## KLa2FeO6 in R-3
r²SCAN results
remark: without LO-TO splitting
highest phonon wavenumber at q = 0 (without LO–TO splitting): 659 cm⁻¹

## MgRuO4F in C2/m
GGA-PBEsol results
remark: without LO-TO splitting
highest phonon wavenumber at q = 0 (without LO–TO splitting): 933 cm⁻¹

## chalcopyrite cadmium tin diphosphide in I-42d, +3% shear strain between [110] and [001]
HISS results
remark: without LO-TO splitting
highest phonon wavenumber at q = 0 (without LO–TO splitting): 370 cm⁻¹

## KN3 in R-3m
r²SCAN results
remark: without LO-TO splitting
highest phonon wavenumber at q = 0 (without LO–TO splitting): 2226 cm⁻¹
measured: KN3 (I4/mcm): highest zone-centre phonon = 2030 cm⁻¹ (powder, IR spectroscopy)

## wurtzite cadmium(II) selenide
GGA-PBEsol results
remark: without LO-TO splitting
highest phonon wavenumber at q = 0 (without LO–TO splitting): 185 cm⁻¹

## MgZn2SeTeS in Cm
r²SCAN results
remark: without LO-TO splitting
highest phonon wavenumber at q = 0 (without LO–TO splitting): 354 cm⁻¹

## Nb3Ru4Cu in I4/mmm, -3.6% biaxial strain in the (001) plane
SevenNet-l3i5 (machine-learned potential) results
remark: without LO-TO splitting
highest phonon wavenumber at q = 0 (without LO–TO splitting): 224 cm⁻¹

## BaPdSn in P63/mmc
MACE-MPA-0 (machine-learned potential) results
remark: without LO-TO splitting
highest phonon wavenumber at q = 0 (without LO–TO splitting): 157 cm⁻¹

## La2SSe2 in Immm
PET-MAD-S 1.6+D3(BJ) (machine-learned potential) results
remark: without LO-TO splitting
highest phonon wavenumber at q = 0 (without LO–TO splitting): 238 cm⁻¹

## LiTiPdTl in F-43m
PET-OMAD-S (machine-learned potential) results
remark: without LO-TO splitting
highest phonon wavenumber at q = 0 (without LO–TO splitting): 377 cm⁻¹

## LiRhIn2 in Fm-3m
vdW-DF results
remark: without LO-TO splitting
highest phonon wavenumber at q = 0 (without LO–TO splitting): 270 cm⁻¹

## Cs2CaCd2Te4 in C2/m
MACE-MPA-0 (machine-learned potential) results
remark: without LO-TO splitting
highest phonon wavenumber at q = 0 (without LO–TO splitting): 160 cm⁻¹

## VRu2Zn in P4/mmm, at 4 GPa
r²SCAN results
remark: without LO-TO splitting
highest phonon wavenumber at q = 0 (without LO–TO splitting): 279 cm⁻¹

## magnesium monosulfide in F-43m
GGA-PBEsol results
remark: without LO-TO splitting
highest phonon wavenumber at q = 0 (without LO–TO splitting): 332 cm⁻¹
measured: MgS (Fm-3m): highest zone-centre phonon = 240 cm⁻¹ (infrared spectroscopy)

## Zr3S2Se4 in P3m1
r²SCAN+D3(BJ) results
remark: without LO-TO splitting
highest phonon wavenumber at q = 0 (without LO–TO splitting): 324 cm⁻¹

## strontium dioxide in Immm, +2% uniaxial strain along [100]
r²SCAN results
remark: without LO-TO splitting
highest phonon wavenumber at q = 0 (without LO–TO splitting): 876 cm⁻¹
measured: unstrained SrO2 (I4/mmm): highest zone-centre phonon = 865 cm⁻¹ (powder, Raman)